| formula | space group | system | measured | theory | result |
|---|---|---|---|---|---|
| Fe$_2$TeSe | P$\bar{6}$m2 | pressurized to 3 GPa | - | PBEsol | lattice parameter along the a axis 3.962 Å; c-axis lattice parameter 17.70 Å; ρ$_{calc}$ 6.587 g/cm^3; average nearest-neighbour interatomic distance 2.337 Å; mean distance between the Fe site and its first-shell neighbors 2.350 Å |
| NbKO$_3$ | Pm$\bar{3}$m | (001) biaxial strain, ε = +0.75% | unstrained NbKO3 (P4mm): volume = 12.98 Å³/atom (diffraction) | CHGNet 0.3.0 (machine-learned potential) | atomic volume 14 Å^3/atom |
| AlB2-type YB2 | P6/mmm | - | - | PET-OMAD-S (machine-learned potential) | elastic stiffness constant C$_{44}$ 153.9 GPa; Poisson's ratio (Voigt–Reuss–Hill average) 0.152; longitudinal wave speed c$_L$ in a polycrystal 8.107 km/s; v$_t$ (polycrystal) 5.195 km/s; Debye temperature (elastic) 745.6 K |
| AlInNSb | Cm | - | - | PBEsol | calculated energy gap 0.0 eV |